{"formula": "PbCaI4", "sg": "Pmma", "xc": "optB86b-vdW", "density [g/cm³]": 4.99, "energy above competing phases [meV/atom]": 43}
{"formula": "M'-terbium tantalate", "xc": "r²SCAN", "formation energy [eV/atom]": -3.58}
{"formula": "CaICl3", "sg": "P2/m", "xc": "r2SCAN+rVV10", "density [g/cm³]": 2.87, "energy above competing phases [meV/atom]": 97, "cohesive energy [eV/atom]": 3.21}
{"formula": "CdMg2As2", "sg": "I-42d", "xc": "r2SCAN+rVV10", "formation energy [eV/atom]": -0.50}
{"formula": "calcium nitride hydride", "sg": "R-3m", "xc": "r²SCAN", "formation energy [eV/atom]": -0.95}
{"formula": "CuNa2P", "sg": "Cmcm", "xc": "r2SCAN+rVV10", "net magnetic moment [μB/atom]": 0.00}
{"formula": "InNaK2P2", "sg": "Ibam", "xc": "DD-r2SCANH with spin-orbit coupling", "calculated band gap [eV]": 2.41}
{"formula": "aluminum arsenate", "sg": "I41md", "xc": "time-dependent r2SCAN", "main peak of electron energy loss by TDDFT [eV]": 27.1}
{"formula": "NbHSe2", "sg": "P63/mmc", "xc": "r²SCAN", "mean electron effective mass [m_e]": 0.65}
{"formula": "SrI2", "sg": "Pnma", "experimental value": "volume = 42.38 Å³/atom (diffraction)", "xc": "r2SCAN+rVV10", "volume [Å³/atom]": 38.2}
{"formula": "Pt3Hg2O8", "sg": "R-3m", "case": "temperature: 300", "xc": "Boltzmann equation in PET-MAD, on a structure that the potential relaxed and DFT didn't", "mean lattice thermal conductivity at 300 K by the Boltzmann equation in a learned potential [W/(m K)]": 8.71, "lattice thermal conductivity in its best direction at 300 K by the Boltzmann equation in a learned potential [W/(m K)]": 10.88, "lattice thermal conductivity in its worst direction at 300 K by the Boltzmann equation in a learned potential [W/(m K)]": 4.36, "ratio of the best direction's lattice thermal conductivity to the worst's at 300 K by the Boltzmann equation in a learned potential": 2.49, "mean lattice thermal conductivity with one isotope of each element at 300 K by the Boltzmann equation in a learned potential [W/(m K)]": 8.77, "mean width of the phonons, as a share of their frequency, at 300 K by the Boltzmann equation in a learned potential [%]": 0.9}
{"formula": "Co2KSe2", "sg": "I4/mmm", "xc": "r2SCAN+rVV10, for the best-conducting or the mean polarisation", "photon energy at which transitions between bands give an ε2 of 1 for the best-conducting or the mean polarisation [eV]": 0.67, "energy of the lowest plasmon for the best-conducting or the mean polarisation [eV]": 14.43}
{"formula": "BaNa2K2Sb2", "sg": "R-3m", "case": "element: Ba", "xc": "r2SCAN+rVV10, harmonic", "lowest optical phonon at Γ (negative if imaginary) by r2SCAN [cm⁻¹]": 63, "highest phonon at Γ without the LO shift by r2SCAN [cm⁻¹]": 182, "lowest phonon among the waves that double the cell (negative if imaginary) by r2SCAN [cm⁻¹]": 16, "most imaginary phonon (negative, or 0 if there is none) by r2SCAN [cm⁻¹]": 0, "top of the phonon spectrum by r2SCAN [cm⁻¹]": 194, "mean phonon frequency by r2SCAN [cm⁻¹]": 102}
{"formula": "DyAu2Al2", "sg": "P4/nmm", "xc": "isotropic Eliashberg theory in r2SCAN", "superconducting temperature by isotropic Eliashberg theory [K]": 0.5}
{"formula": "Lu3AlN", "sg": "Pm-3m", "xc": "r²SCAN", "plasma energy in r2SCAN [eV]": 3.47, "resistivity at 300 K of a square wire 8 nm wide in r2SCAN [μΩ cm]": 57.6, "phonon-limited resistivity at 77 K by Ziman's formula in r2SCAN [μΩ cm]": 4.03, "rise of the phonon-limited resistivity with temperature at 300 K in r2SCAN [% per K]": 0.37, "Drude lifetime of the electrons at 300 K [fs]": 16.8, "ratio of the highest to the lowest resistivity by direction in r2SCAN": 1}
{"formula": "NaGeSbO5", "sg": "C2/c", "xc": "HSE", "formation energy [eV/atom]": -1.68}
{"formula": "Mn3GeS4", "sg": "I4/mmm", "xc": "r2SCAN+rVV10", "hole mass in the heaviest direction [mₑ]": 7.54, "holes' distance to the next band at their edge [eV]": 1.32, "electrons' least distance to the next band, among the states near their edge [eV]": 0.01, "holes' least distance to the next band, among the states near their edge [eV]": 1.21}
{"formula": "Bi5Na2", "sg": "P4/mbm", "xc": "r2SCAN+rVV10", "formation energy [eV/atom]": -0.19}
{"formula": "TaMgON", "sg": "P63mc", "xc": "r²SCAN", "density [g/cm³]": 9.68, "cohesive energy [eV/atom]": 6.27}
{"formula": "Sc3SrP3", "sg": "Pmma", "xc": "r²SCAN", "density [g/cm³]": 3.26, "energy above competing phases [meV/atom]": 70, "cohesive energy [eV/atom]": 4.83, "states at Fermi level [per eV per atom]": 0.52}
{"formula": "CaY5Cu2Zn2", "sg": "P4/mmm", "xc": "r²SCAN", "lowest optical vibration [cm⁻¹]": 36, "highest vibration at Γ, without the longitudinal shift [cm⁻¹]": 163, "frequency of Ca in step with its own copies [cm⁻¹]": 105}
{"formula": "NaGe2N3", "sg": "Imm2", "case": "gap: HSE06, wavelength: 589, thickness: 500", "xc": "an independent-particle absorption spectrum (r2SCAN, shifted to HSE06's gap)", "calculated height of the onset of absorption above the band gap [eV]": 0.32, "refractive index at 589 nm": 2.19, "birefringence at 589 nm": 0.053}
{"formula": "RaGe2Br6", "sg": "Cmmm", "xc": "r2SCAN+rVV10", "calculated band gap [eV]": 0.59}
{"formula": "NaCa4B3O9", "sg": "P1", "xc": "r²SCAN", "static dielectric constant": 9.5}
{"formula": "palladium hydride", "sg": "P3m1", "experimental value": "PdH (Fm-3m): superconducting temperature = 8.8 K", "xc": "anisotropic Eliashberg theory in PBEsol", "superconducting temperature by anisotropic Eliashberg theory [K]": 2.3}
{"formula": "Cu5LaPO", "sg": "P4/nmm", "xc": "r2SCAN+rVV10", "formation energy [eV/atom]": -0.99}
{"formula": "Pd5Th3", "sg": "P-62m", "xc": "r2SCAN+rVV10", "net magnetic moment [μB/atom]": 0.00}
{"formula": "Cu3K3Sb2", "sg": "I-43m", "xc": "r2SCAN+rVV10", "calculated band gap [eV]": 0.36}
{"formula": "CuCsO", "sg": "Cmcm", "xc": "HSE", "calculated least direct gap [eV]": 2.32}
{"formula": "SnAc3", "sg": "Pm-3m", "xc": "linear response in PBEsol", "electron-phonon coupling λ": 0.76}
{"formula": "PtZr2", "sg": "I4/mcm", "xc": "r²SCAN", "volume [Å³/atom]": 20.3}
{"formula": "PbTlSCl", "sg": "Cmcm", "xc": "r²SCAN", "electronic permittivity": 8.36}